DFT results

| Crystal | Space group | Case | observed | Theory | Result |
|---|---|---|---|---|---|
| orthorhombic ordered GaP0.5As0.5 | Pmn21 | - | - | DFT (PBEsol) | a-axis lattice constant 3.910 angstrom; unit cell dimension b 6.772 angstrom; cell parameter along the c axis 6.438 angstrom; mass per unit volume 4.780 g cm⁻³; average nearest-neighbor distance ⟨d_NN⟩ 2.376 angstrom |
| orthorhombic KAsO2 | Pbcm | (100)-plane biaxial strain: -1% | KAsO2 (Pbcm): a = 7.151, b = 7.48, c = 5.392 Å (diffraction, on the paper's own axes) | DFT (PBEsol) | a-axis lattice constant 7.192 angstrom; unit cell dimension b 7.314 angstrom; cell parameter along the c axis 5.363 angstrom; mass per unit volume 3.438 g cm⁻³; average nearest-neighbor distance ⟨d_NN⟩ 1.971 angstrom; min. As–1NN distance 1.711 angstrom |
| monoclinic ordered Sc0.75In0.25N | C2/m | -1.5% uniaxial deformation along [001] | - | DFT (PBE) | a-axis lattice constant 14.02 angstrom; unit cell dimension b 3.242 angstrom; cell parameter along the c axis 10.49 angstrom; mass per unit volume 5.395 g cm⁻³; average nearest-neighbor distance ⟨d_NN⟩ 2.237 angstrom; min. N–1NN distance 2.203 angstrom |
| cubic PbHfO3 | - | initial space group: Pm-3m | - | DFT (PBE) | a-axis lattice constant 4.169 angstrom; mass per unit volume 9.941 g cm⁻³; average nearest-neighbor distance ⟨d_NN⟩ 2.257 angstrom; closest interatomic contact involving lead 2.948 angstrom |
| η-AuSn4 | Ccce | -0.5% biaxial strain in the (001) plane | AuSn4 (Ccce): a = 6.547, b = 11.757, c = 6.496 Å (X-ray diffraction, on the paper's own axes); unstrained AuSn4 (η, PtSn4 type, Aea2): density = 9.2 g/cm³ | r2SCAN meta-GGA | a-axis lattice constant 6.460 angstrom; unit cell dimension b 11.98 angstrom; cell parameter along the c axis 6.560 angstrom; mass per unit volume 8.791 g cm⁻³; average nearest-neighbor distance ⟨d_NN⟩ 2.887 angstrom; min. Sn–1NN distance 2.887 angstrom |
| hexagonal Ni7Si4 | P-6m2 | - | - | DFT (PBEsol) | a-axis lattice constant 3.822 angstrom; cell parameter along the c axis 9.697 angstrom; mass per unit volume 7.084 g cm⁻³; average nearest-neighbor distance ⟨d_NN⟩ 2.289 angstrom; min. Ni–1NN distance 2.206 angstrom; first-shell Ni bond distance (max.) 2.542 angstrom |
| BaZrGe2 | Pmn21 | -1% uniaxial strain along [010] | - | DFT-LDA | a-axis lattice constant 3.894 angstrom; unit cell dimension b 8.579 angstrom; cell parameter along the c axis 5.508 angstrom; mass per unit volume 6.747 g cm⁻³; average nearest-neighbor distance ⟨d_NN⟩ 2.766 angstrom; min. Ge–1NN distance 2.600 angstrom |
| TiWO5 | I4mm | at 4 GPa | - | r2SCAN meta-GGA | a-axis lattice constant 5.126 angstrom; cell parameter along the c axis 9.023 angstrom; mass per unit volume 4.367 g cm⁻³; average nearest-neighbor distance ⟨d_NN⟩ 1.836 angstrom; min. Ti–1NN distance 1.844 angstrom; first-shell Ti bond distance (max.) 1.874 angstrom |